Formula  Symmetry  Case  Method  Remark  Result  experiment
Ni₂KSe₂ (100) surface  I4/mmm, tetragonal  7.8 Å film  PBEsol  -  electronic DOS in a window of about ±0.2 eV centered on the Fermi energy 1.039 states/eV per atom  -
Cd₂ZnMg₄O₇  Cm, monoclinic  -  PBEsol  doubtful: it includes the strain energy of another functional's geometry  ΔE_mix vs. C2/m Mg₄Zn₃O₇ and C2/m Mg₄Cd₃O₇ 17.67 meV/atom  -
Hf₂CN (101̄0) surface  P3̄m1, trigonal  10.9 Å film  WC  -  electronic DOS in a window of about ±0.2 eV centered on the Fermi energy 0.486 states/eV per atom  -
CdNa₂Cl₄ (010) surface  Pbam, orthorhombic  11.8 Å film  PBEsol  -  average nearest-neighbor distance 2.624 angstrom; distance between the top and bottom atomic planes of the slab 10.67 angstrom; minimum distance between any two atoms 2.522 angstrom  -
SnZnO₃  C2/m, monoclinic  -  PBE  -  computed lowest direct bandgap 0.752 eV  SnZnO3 (R-3): optical gap = 3.7 eV (at an unstated temperature, by optical absorption)
Hf₄CN (100) surface  Cmmm, orthorhombic  3.8 Å film  SevenNet-l3i5 (machine-learned potential)  -  surface energy σ 1.66 J/m^2  -
AlIn3PAs3  Amm2  -  PW91  -  ΔHf -0.32 eV per atom  -
CrFe2  -  (10-10) film, about 10 Å thick ({211} on the underlying cubic axes), with Ni for the outermost Fe  PBEsol  -  computed bandgap 0.00 eV  -
Sc₇La  P6̄m2, hexagonal  -  LDA  -  electronic DOS in a window of about ±0.4 eV centered on the Fermi energy 1.745 states/eV per atom  -
CuO  -  (101)-oriented film, about 8 Å thick  r2SCAN  doubtful: the cells may be in different spin or electronic states, so their differences needn't come from the stated change  work function 5.45 eV  -
Al₃Ag  -  (100)-oriented film, about 10 Å thick ({111} on the underlying cubic axes), with Sn for the outermost Al  WC  doubtful  electronic DOS in a window of about ±0.2 eV centered on the Fermi energy 0.398 states/eV per atom  -
SnAlY₂Ge₂  C2/m, monoclinic  -  PET-MAD-S 1.6 (machine-learned potential)  -  compression modulus 73 GPa  -